First-principles data

Task: estimate the r2SCAN result for thortveitite (Sc2Si2O7) [C2/m] (at 7.5 GPa).
Answer: volume per atom 11.1 Å3/atom
As measured, Sc2Si2O7 (C2/m) at ambient pressure has a volume of 11.47 Å³/atom (diffraction).

Task: estimate the PBEsol result for MgCdS2 [P3m1].
Answer: conduction-band effective mass 0.19 m_0

Q: What does r2SCAN give for Y5CoHg4 [P4/mmm] (pressure: 1 GPa)?
A: The lattice parameter a is 3.605 Å, the c-axis length is 18.46 Å, the ρ is 9.039 g/cc, the mean distance to the closest neighbouring atom is 3.129 Å, the shortest Hg nearest-neighbour distance is 3.167 Å and the maximum first-shell bond length around mercury is 3.822 Å.

Task: estimate the MS0 result for WNi2Ga [P4/mmm].
Answer: volume per atom 12.3 Å3/atom

Q: What does PET-MAD-S 1.6 (machine-learned potential) give for MgPd5In2 [I4/mmm]?
A: The C11 is 199.1 GPa, the C12 is 39.51 GPa, the C13 is 105.4 GPa, the C33 is 152.9 GPa and the C44 is 59.85 GPa.

Q: What does SevenNet-0 (machine-learned potential) give for In3IrO [R-3c]?
A: The volume per atom is 18.0 Å3/atom.

Q: What does PBEsol give for zinc-blende mercury(II) oxide?
A: The theoretical band gap is 0.00 eV.
As measured, HgO (montroydite, Pnma) has a band gap of 1.9 eV.

Q: What does LDA give for Li7NbO6 [R3] (+1% biaxial strain in the (11-20) plane)?
A: The volume per atom is 9.0 Å3/atom.